Computed values

| Crystal | Symmetry | Theory | Cell volume per atom [Å^3/atom] | observed |
|---|---|---|---|---|
| CsCl-type cesium auride | - | MS2 | 38.5 | volume 38.71 Å³/atom (diffraction) |
| orthorhombic BeSiN2 | Pna21 | revTPSS | 8.4 | volume 8.36 Å³/atom (diffraction) |
| fcc palladium hydride | - | HSE06+D3 | 8.2 | volume 8.12 Å³/atom (diffraction) |
| 3C-silicon carbide | - | OFR2 | 10.4 | volume 10.35 Å³/atom (diffraction) |
| manganese(II) bromide (MnBr2) | P-3m1 | vdW-DF-cx | 26.2 | - |
| tetragonal CsAuCl3 perovskite | I4/mmm | revPBE | 38.2 | volume 30.49 Å³/atom (diffraction) |
| diamond-cubic germanium | Fd-3m | revTPSS | 22.9 | volume 22.64 Å³/atom (298 K, diffraction) |
| YFe3 | R-3m | vdW-DF-cx | 14.4 | - |
| CsBiGeS4 | P21/c | DFT (LDA) | 26.7 | volume 28.72 Å³/atom (153 K, diffraction) |
| BaAg2SnS4 | I222 | r2SCAN+D4 | 25.1 | volume 24.78 Å³/atom (diffraction) |
| antimony arsenide (SbAs) | R3m | r2SCAN+D3 | 25.7 | SbAs (R-3m): volume 25.35 Å³/atom (diffraction) |
| neodymium aluminate perovskite | R-3c | DFT-r2SCAN | 10.6 | volume 10.69 Å³/atom (diffraction) |
| PbCu2O2 | C2/c | B3LYP | 16.7 | volume 15.08 Å³/atom (diffraction) |
| KY(TeO3)2 | Pnma | PBE+D3 | 17.4 | volume 17.39 Å³/atom (298 K, diffraction) |
| perite (PbBiO2Cl) | - | LAK | 20.8 | volume 19.49 Å³/atom (diffraction) |
| skutterudite LaRu4P12 | - | LAK | 15.9 | - |